Simulation summary

Experiment gives GdPdBi (F-43m) a Young's modulus of 102 GPa (half-Heusler, polycrystal, PEM). With revPBE, we obtain for GdPdBi in F-43m a G (polycrystalline average) of 32.9 GPa, a tensile modulus (isotropic) of 85.2 GPa, a Poisson's ratio of a randomly oriented polycrystal of 0.295, an elastic stiffness constant C11 of 112 GPa, an elastic stiffness constant C12 of 47.8 GPa and an elastic stiffness constant C13 of 47.8 GPa. Measurements on Bi2O3 (P21/c) find a = 5.849, b = 8.166, c = 7.51 Å (monoclinic alpha, P21/c setting, on the paper's own axes). With SCAN, we obtain for monoclinic Bi2O3 a cell length a of 5.854 angstrom, a cell length b of 8.155 angstrom, a length of lattice vector c of 7.485 angstrom and a crystallographic angle β of 112.80 degrees.